1. FeNb2S6 in Cm, #8, Cm order with 67% unlike pairs: HISS theoretical band gap 1.96 eV
2. ZnO2 in Fm-3m, #225: HSE theoretical band gap 0.00 eV; vs experiment: ZnO2 (Pa-3): band gap 4.6 eV (nanostructure, optical absorption)
3. Ca3HfSnO7 in I4mm, #107: evGW0@r²SCAN theoretical band gap 5.12 eV
4. Ta2HfSiC4 in P3m1, #156, on the lattice of Ta2TiSiC4: HSE theoretical band gap 0.00 eV
5. AuCu5Sn2 in Pmm2: HSE12s theoretical band gap 0.00 eV
6. C2H3CuClN in P21/m, #11: HSE06+D3(BJ) theoretical band gap 4.06 eV
7. Au9Zn2Cu in Cmmm, #65: r²SCAN theoretical band gap 0.00 eV
8. Si2HCl5 in P21/c, #14, +3.6% uniaxial strain along [001], other dimensions held: HSE06+D3 theoretical band gap 6.16 eV